Compound & Space group & System & Functional & Volume [Å³/atom] & measured \\
\hline
rhombohedral Ti$_2$W$_5$ & R$\bar{3}$m & - & r2SCAN+SOC & 15.8 & - \\
BiBr3 & C2/m & - & DFT-LDA & 31.1 & volume 36.37 Å³/atom (diffraction) \\
monoclinic Mg$_3$Zn$_2$S$_3$Se$_2$ & Cm & - & MACE-MPA-0 (machine-learned potential) & 23.5 & - \\
tetragonal CaMg$_4$Ge$_3$ & P4/mmm & - & PET-OMAD-S (machine-learned potential) & 21.7 & - \\
FeCr2S4 & C2/m & - & HSE & 13.4 & FeCr2S4 (Fd-3m): volume 17.83 Å³/atom (diffraction) \\
hcp V & - & - & GGA-PBEsol & 13.3 & V (Im-3m): volume 13.82 Å³/atom (diffraction) \\
trigonal Pb$_2$SiGeC$_2$ & P3m1 & - & GGA-PBEsol & 18.6 & - \\
tetragonal Mg$_2$ScSn & P4/mmm & - & r2SCAN+SOC & 21.7 & - \\
cubic RuPtZnAl & F$\bar{4}$3m & - & MACE-MPA-0 (machine-learned potential) & 13.9 & - \\
tetragonal MgCu$_4$P$_2$ & P4$_2$/mnm & (001) biaxial strain, ε = -2.4% & HSE & 13.5 & - \\
tetragonal RbNaCdSnS$_4$ & I$\bar{4}$ & - & GGA-PBEsol & 26.9 & - \\
monoclinic Nb$_4$Pt & C2/m & - & GGA-PBEsol & 16.8 & - \\
Ta3AuZn2 & P4/mmm & - & rVV10 & 16.8 & - \\
monoclinic CaSnO$_3$ & C2/m & - & GGA-PBEsol & 13.7 & CaSnO3 (Pm-3m): volume 10.97 Å³/atom (diffraction) \\
tetragonal Be$_2$SSe & P$\bar{4}$m2 & (100) biaxial strain, ε = -1% & r²SCAN & 15.6 & - \\
cubic NbW$_2$Mo & Fm$\bar{3}$m & - & GGA-PBEsol & 16.0 & - \\
rhombohedral MoBr$_6$ & R$\bar{3}$ & at a pressure of 4 GPa & DFT-LDA & 23.4 & - \\
rhombohedral MgCd$_4$S$_5$ & R3m & (11$\bar{2}$0) biaxial strain, ε = -1.2% & PBE0 & 24.6 & - \\
CdO & F-43m & at 12 GPa & WC & 14.7 & CdO (Fm-3m) at ambient pressure: volume 12.95 Å³/atom (diffraction) \\
trigonal Zr$_6$C$_2$B & P$\bar{3}$1m & - & MACE-MPA-0 (machine-learned potential) & 17.7 & - \\
rhombohedral CoNi$_2$Ag & R$\bar{3}$m & - & EAM (force field) & 12.9 & - \\
rhombohedral SnGe$_2$C & R3m & - & SG4 & 19.1 & - \\
Sc2TiC2 & C2/c & - & r²SCAN & 14.4 & - \\
tetragonal Rb$_2$KTcO$_4$ & I$\bar{4}$ & - & r2SCAN+D3(BJ) & 19.6 & - \\